PBE+D3(BJ) gives 3R-moly disulfide (space group R3m) (-1% equibiaxial strain in (0001)) a relative change in the (0001) interplanar spacing of 0.526 %. SevenNet-l3i5 (machine-learned potential) gives Ba₂ZrSnO₆ (space group P4/mmm) an enthalpy of formation of -2.7 eV/atom. SevenNet-0 (machine-learned potential) gives KAlTe₂ (space group P3m1) an enthalpy of formation of -0.6 eV/atom. GGA-PBEsol predicts that Zn₄SSe₂Te (space group Pmm2) (-2% [100] uniaxial strain) has a mean atomic volume of 23 Å³ per atom. PET-MAD-S 1.6 (machine-learned potential) gives high tridymite (silicon(IV) oxide) (+0.8% equibiaxial strain in (10-10)) an energy difference ΔE with respect to the unstrained lattice of 1.544 meV atom⁻¹ and an avg. in-plane stress (+ = tension) of 1.826 GPa. LDA predicts that SrNbO₂Te (space group P4/mmm) has a B0 of 112 GPa. PBE+D3(BJ) gives HfPtS₄ (space group P2/m) ((100) plane strained biaxially by +2.4%, remaining dimensions unchanged) a mean distance to the closest neighbouring atom of 2.454 Å, a shortest Pt nearest-neighbour distance of 2.430 Å and a longest Pt–neighbour distance in the first coordination sphere of 2.443 Å. HSEsol predicts that an isolated sheet of Bi₂ScIn₃Sb₂Te₁₂ (strained +3% along both in-plane axes) has a calculated energy gap of 0.6 eV. GGA-PBEsol predicts that Ga5Al3N8 (space group P3m1) (+0.5% uniaxial strain along [1-100]) has a mean atomic volume of 11 Å³ per atom. GW (G0W0@PBE) gives BeSO₄ (anhydrous beryllium sulfate) (space group I-4) a calculated energy gap of 10.2 eV. PBE+D3(BJ) predicts that orthorhombic barium diiodide (space group Pnma) (+1.5% [100] uniaxial strain) has a calculated energy gap of 3.5 eV. GGA-PBE predicts that GaAlNP (space group P3m1) has a crystal density of 3.747 g/cc, a mean distance to the closest neighbouring atom of 2.083 Å, a lattice constant a of 3.527 Å, a unit cell dimension c of 11.66 Å and a mean P-site bond distance (CN = 4) of 2.292 Å. GGA-PBEsol predicts that In₆P₂As₃Sb (space group Cm) has an enthalpy of formation of -0.2 eV/atom. rev-vdW-DF2 gives GeSb₂S₂Te₂ (space group R3m) a mean atomic volume of 26 Å³ per atom. GGA-PBEsol gives RuCoAl2 (space group P4/mmm) (-2.4% biaxial strain in the (001) plane, other dimensions held) an electronic DOS in a window of about ±0.2 eV centered on the Fermi energy of 0.519 states/eV per atom, an average electron speed at the Fermi level of 4.179 10⁵ m/s, an energy difference ΔE with respect to the unstrained lattice of 22.14 meV atom⁻¹ and an avg. in-plane stress (+ = tension) of -12.45 GPa. GGA-PBE predicts that NiCu (space group P-6m2) (remark: doubtful) has an electronic DOS in a window of about ±0.2 eV centered on the Fermi energy of 0.865 states/eV per atom, a spin polarization P close to the Fermi level of -25.34 % and a highest spin magnetic moment among all atomic sites of 0.185 μB. SevenNet-0 (machine-learned potential) predicts that Si₂TiO₆ (space group P-3m1) has a mean atomic volume of 8 Å³ per atom. PBE+D3(BJ) gives trigonal Se (space group P3221) (+1.5% uniaxial strain along [11-20]) an average Poisson strain of -0.352 %. PET-MAD-S 1.6+D3(BJ) (machine-learned potential) predicts that Lu₂ScInN₄ (space group I-4m2) has a Voigt–Reuss–Hill shear modulus of 139.3 GPa, an aggregate Young's modulus Y (VRH) of 332.9 GPa, a stiffness matrix element C11 of 368.0 GPa, a stiffness matrix element C12 of 81.08 GPa, a stiffness matrix element C13 of 98.39 GPa and a stiffness matrix element C33 of 345.1 GPa. GGA-PBEsol predicts that a sheet of Si3C5 (+1.6% biaxial strain in its plane) has an energy difference ΔE with respect to the unstrained lattice of 8.358 meV atom⁻¹ and an average in-plane stress σ2D (+ tensile, − compressive) of 4.381 N/m. GGA-PBEsol gives AgIn (space group C2/m) an electronic DOS in a window of about ±0.2 eV centered on the Fermi energy of 0.316 states/eV per atom and an average electron speed at the Fermi level of 12.12 10⁵ m/s. As measured, unstrained InAs (F-43m) has a volume of 27.79 Å³/atom (diffraction). LDA gives wurtzite InAs (space group P63mc) (-2.4% biaxial strain in the (11-20) plane) a mean atomic volume of 27 Å³ per atom. PBE+U predicts that Cd₂CoReO₆ (space group P2₁/c) has a highest spin magnetic moment among all atomic sites of 2.690 μB. Experimentally, Sr2CaMoO6 (P21/c) has a band gap of 2.7 eV (powder, diffuse reflectance). GGA-PBEsol gives Sr2CaMoO6 (space group Fm-3m) a calculated Eg^dir of 2.136 eV.